L12 Au3Ag (Pm-3m) was studied in DFT (PBEsol), where its electron-phonon coupling strength λ equals 0.158 and its electron mean free path λ (300 K) equals 35.13 nm.
SrAs2O6 (P-31m) was studied in PET-OMAD-S (machine-learned potential), where its Voigt–Reuss–Hill shear modulus equals 57.54 GPa, its E_Hill equals 147.7 GPa, its c11 equals 265.8 GPa, its c12 equals 106.0 GPa, its c13 equals 55.55 GPa and its c33 equals 135.0 GPa.
Within PET-OMat-S (machine-learned potential), AlAgRuNb (I-4m2, tetragonal) is found to have an enthalpy of formation of 0.0 eV atom⁻¹.
Within DFT (PBEsol), NbTaCN (Pmm2, orthorhombic) is found to have a softest optical mode frequency at q = 0 (negative if unstable) of 169.1 1/cm, an electron-phonon coupling strength λ of 0.438 and an electron mean free path λ (300 K) of 5.144 nm.
Ag (+1.5% biaxial strain parallel to (001)) was studied in DFT (PBE), where its density of states N(E) averaged over approximately EF ± 0.2 eV equals 0.277 states/eV per atom, its average electron speed at the Fermi level equals 13.90 10⁵ m/s, its orientationally averaged unscreened plasma frequency equals 8.941 eV, its ab-plane unscreened plasma frequency equals 8.946 eV, its free-carrier plasma energy in the c direction equals 8.931 eV and its product of resistivity and electron mean free path, averaged over directions equals 8.726 10⁻¹⁶ Ω m². In experiments on unstrained Ag (Fm-3m), the plasma energy is 9.1 eV (Drude, interband term separate), the plasma energy is 9.2 eV (Drude fit with constant interband permittivity) and the plasma energy is 9.12 eV (Drude model).
GaBAs2 (R3m) (-2.25% biaxial strain in the (0001) plane, other dimensions held) was studied in DFT (PBEsol), where its strain energy equals 14.40 meV per atom and its mean in-plane stress (negative in compression) equals -5.495 GPa.
Pb (Fm-3m, cubic) (pressurized to 4 GPa) was studied in AM05, where its volume equals 29 Å3/atom. In experiments on Pb (Fm-3m) at ambient pressure, the volume is 30.33 Å³/atom (diffraction).
Within DFT (r2SCAN), CsK2Bi (Fm-3m) (on the lattice of CsK2Sb) is found to have an average nearest-neighbour interatomic distance of 3.744 Å and a mean distance between the bismuth site and the 8 closest atoms of 3.744 Å.
Within PBEsol+D3, ordered Mg0.5Zn0.5O (P3m1, trigonal) (+3% [0001] uniaxial strain) is found to have an electron effective mass of 0.25 m0.
In2BAsSb2 (I-4m2, tetragonal) was studied in HSEsol, where its theoretical bandgap equals 0.0 eV.
Within PET-OMAD-S (machine-learned potential), Al3Ba3SiGe2H3 (R3, rhombohedral) is found to have a bulk modulus of 48 GPa.
Cu2RhPt (I-4m2, tetragonal) was studied in MACE-MPA-0 (machine-learned potential), where its volume equals 14 Å3/atom.
antifluorite Rb2Te (Fm-3m) was studied in DFT (PBEsol) (remark: without LO-TO splitting), where its ω_max(Γ) equals 83 1/cm.
Within PET-OMAD-S (machine-learned potential), D022 Pd3Nb (I4/mmm, tetragonal) (remark: without LO-TO splitting) is found to have an ω_max(Γ) of 202 1/cm.
Within DFT (PBEsol), InI (Cmcm, orthorhombic) (pressurized to 1 GPa) (remark: without LO-TO splitting) is found to have an ω_max(Γ) of 97 1/cm.
C15 LaPt2 (Fd-3m) was studied in PET-OMAD-S (machine-learned potential) (remark: without LO-TO splitting), where its ω_max(Γ) equals 197 1/cm.